| formula | symmetry | case | functional | result | experiment |
|---|---|---|---|---|---|
| hexagonal BaAuBi | P6₃/mmc | - | r2SCAN+rVV10 | interband ε2 (3 eV) 10; interband ε2 (5 eV) 6.6 | - |
| tetragonal V₃W₄Mo | P4/mmm | - | DFT-r2SCAN | field gradient Vzz (Mo) 0.28 ×10²¹ V/m²; field gradient's asymmetry (Mo) 0.00; quadrupole coupling size (Mo) 0.147 MHz; highest NQR line (Mo) 0.044 MHz | - |
| triclinic C₁₄H₆K₂O₁₈Tb₂ | P-1 | - | r2SCAN+rVV10 | volume 11 Å³/atom | volume = 11.90 Å³/atom (293 K, diffraction) |
| monoclinic Ba₃BiAs | P2₁/c | - | r2SCAN+rVV10 | elastic constant (C44) 19.0 GPa; elastic constant (C55) 8.8 GPa; elastic constant (C66) 15.2 GPa; elastic constant (C15) -2.6 GPa; elastic constant (C25) -0.1 GPa; elastic constant (C35) -8.1 GPa | - |
| cubic Ba₂AgTaO₆ | Fm-3m | - | DFT-r2SCAN | electrons per atom (filled shells, O 2p) 5.1; band centre from the valence band top (filled shells, O 2p) -2.28 eV | - |
| rhombohedral Ca₃Y₃MgTe₈ | R-3m | - | r2SCAN+rVV10 | resistivity times mean free path along worst axis 53.0 ×10⁻¹⁶ Ω m² | - |
| tetragonal CoPtGa₂ | P4/mmm | - | DFT-r2SCAN | mean Bader basin volume (Co) 12.1 Å³; mean Bader basin volume (Pt) 18.6 Å³; mean Bader basin volume (Ga) 11.2 Å³ | - |
| triclinic Cu₂NiMn₃(PO₄)₆ | P1 | - | r2SCAN+U shifted to the HSE06 gap | computed onset above band gap 0.20 eV; onset of direct absorption at 10 per μm 3.08 eV; direct absorption at 589 nm 0.90 per μm; efficiency of an ideal solar cell 0.5 μm thick by direct absorption 19.5 % | - |
| FrIn3Br8 | P-3m1 | - | r2SCAN+rVV10 | field gradient Vzz (Fr) -16.2 ×10²¹ V/m²; field gradient's asymmetry (Fr) 0.00 | - |
| Ag2CuSnSe3S | Cm | - | r2SCAN+rVV10 | wavelength (dip in reflectance) 500 nm; reflectance (dip in reflectance) 17 % | - |
| orthorhombic CsCaYF₆ | Imma | - | DFT-r2SCAN | electron mass (along b) 0.56 m_e; electron mass (along a) 0.61 m_e; electron mass (along c) 0.62 m_e | - |
| tetragonal CaYCu | I4mm | - | DFT-r2SCAN | colour CIELAB (L*) 81; colour CIELAB (a*) -3; colour CIELAB (b*) 11; colour CIELAB (C*) 12 | - |
| orthorhombic InSnF₃ | Cmcm | - | r2SCAN+rVV10 | shear modulus 10.6 GPa; Young's modulus 26.9 GPa; Poisson ratio 0.27; density 5.22 g/cm³; hydrostatic bulk modulus 16.2 GPa; universal anisotropy index 8.9 | - |
| tetragonal MgFe₄Al₈ | I4/mmm | - | DFT-r2SCAN | interband ε2 (0.5 eV) 53; interband ε2 (0.75 eV) 40; interband ε2 (1 eV) 35; interband ε2 (1.25 eV) 28; interband ε2 (1.5 eV) 22; interband ε2 (2 eV) 14 | - |
| SrAgIn6 | P4/mmm | - | DFT-r2SCAN | elastic constant (C11) 57.4 GPa; elastic constant (C12) 38.9 GPa; elastic constant (C13) 36.6 GPa; elastic constant (C33) 75.8 GPa; elastic constant (C44) 15.0 GPa; elastic constant (C66) 13.0 GPa | - |
| monoclinic KNa₅H₆ | C2/m | - | DFT-r2SCAN | mean electron effective mass 0.55 m_e | - |
| tetragonal La₃Ni₂As₂N₃ | I4/mmm | - | DFT-r2SCAN | field gradient Vzz (Ni) 0.35 ×10²¹ V/m²; field gradient's asymmetry (Ni) 0.00; quadrupole coupling size (Ni) 1.36 MHz; highest NQR line (Ni) 0.680 MHz; field gradient Vzz (As) 13.7 ×10²¹ V/m²; field gradient's asymmetry (As) 0.00 | - |
| tetragonal Rb₄VS₄ | P4₂/nmc | - | r2SCAN+rVV10 | mean electron effective mass 8.40 m_e | - |
| K2PbSnCl6 | R3 | - | r2SCAN+rVV10 | volume 31 Å³/atom | - |
| triclinic CuCoV₂O₇ | P1 | - | r2SCAN+U | elastic constant (C24) -3.1 GPa; elastic constant (C25) 18.1 GPa; elastic constant (C26) 21.7 GPa; elastic constant (C34) -14.8 GPa; elastic constant (C35) 36.0 GPa; elastic constant (C36) 6.5 GPa | - |
| orthorhombic ScRhSn₂ | Cmcm | tin-119 Mössbauer spectra | DFT-r2SCAN | isomer shift against CaSnO3 or SnO2 (Sn) 1.74 mm/s; quadrupole splitting (Sn) -1.18 mm/s; field gradient Vzz (Sn) 13.5 ×10²¹ V/m²; field gradient's asymmetry (Sn) 0.58 | - |
| monoclinic Ba₃OSeS | P2₁/m | - | r2SCAN with spin–orbit coupling | valence spin splitting 0.00 meV; valence spin splitting coefficient α 0.00 eV Å; conduction spin splitting 0.00 meV; conduction spin splitting coefficient α 0.00 eV Å | - |
| monoclinic RaBiBS₄ | C2/m | - | r2SCAN+rVV10 shifted to the HSE06 gap | refractive index at long wavelengths 2.49; electronic permittivity 6.18; refractive index at 589 nm 2.68; birefringence at long wavelengths 0.396; birefringence at 589 nm 0.568; Abbe number 8.9 | - |
| monoclinic CrO(AsO₄) | P2₁/c | - | DFT-HSE06 | computed band gap 3.1 eV | - |
| Na3BO3 | P21/c | - | DFT-r2SCAN | mean electron effective mass 0.52 m_e | - |
| hexagonal LaNi₄Ag | P-6m2 | - | DFT-r2SCAN | formation energy -0.1 eV/atom | - |
| Sr6Ag5Zn | Cmmm | - | DFT-r2SCAN | permittivity at 633 nm (ε1) -1.2; permittivity at 633 nm (ε2) 6.5 | - |
| Y3AgAl2 | P4/mmm | - | DFT-r2SCAN | states at the Fermi level per eV per atom of its element (Y 4d) 0.86; states at the Fermi level per eV per atom of its element (Ag 4d) 0.093; states at the Fermi level per eV per atom of its element (Al 3p) 0.27 | - |
| Sr2ErReO6 | Fm-3m | - | DFT-r2SCAN | shear modulus 66.6 GPa; Young's modulus 176 GPa; Poisson ratio 0.32; density 7.46 g/cm³; hydrostatic bulk modulus 163 GPa; universal anisotropy index 0.88 | - |
| orthorhombic HfFeSn | Cmcm | - | DFT-r2SCAN | electrons per atom (filled shells, Hf 5d) 3.3; band centre from the Fermi level (filled shells, Hf 5d) -2.39 eV; electrons per atom (filled shells, Fe 3d) 6.9; band centre from the Fermi level (filled shells, Fe 3d) -2.30 eV; electrons per atom (filled shells, Sn 5s) 1.3; band centre from the Fermi level (filled shells, Sn 5s) -8.54 eV | - |
| BaPdCl6 | C2/c | - | r2SCAN+rVV10 | mean Bader charge (Ba) 1.63 e; mean Bader charge (Pd) 1.03 e; mean Bader charge (Cl) -0.44 e | - |
| Ba8P3N | C222 | - | r2SCAN+rVV10 | field gradient Vzz (N) -0.86 ×10²¹ V/m²; field gradient's asymmetry (N) 0.23; quadrupole coupling size (N) 0.426 MHz; highest NQR line (N) 0.344 MHz | - |